Computed values

crystal	symmetry	theory	result	experiment
HgCd(SCN)4	I-4	r²SCAN	atomic volume 20 Å^3/atom	-
Rb2NaHoF6	I4/m	r²SCAN	atomic volume 17 Å^3/atom	-
LiCoS2	I-42d	r²SCAN	maximum spin polarization of the current over all directions 0.0 %; largest altermagnetic band splitting 0.29 eV; average altermagnetic spin splitting 0.052 eV; energy of the lowest non-altermagnetic order relative to the lowest altermagnetic order 40.9 meV per magnetic atom	-
Au4Al	P213	r²SCAN	E_f -0.2 eV per atom	-
Y2SbAs	P63/mmc	r2SCAN+rVV10	ρ 5.71 g/cm³; E_compound − E_competing phases 48 meV/atom; cohesive energy 5.21 eV per atom; total DOS at the Fermi energy 0.14 per eV per atom	-
WTe2	Pnma	HSE06	calculated band-gap energy 0.0 eV	WTe2 (1T' monolayer, Pmn21): band gap = 0.06 eV (monolayer, film, doped, ARPES)
Tl4Cu2Fe4O9	P-1	HSE06	HSE06 band gap 2.91 eV	-
CoPtO4	Fdd2	r²SCAN	maximum local magnetic moment 0.35 μB; spontaneous magnetization 0.20 T; absolute DOS spin polarization at E_F 100 %	-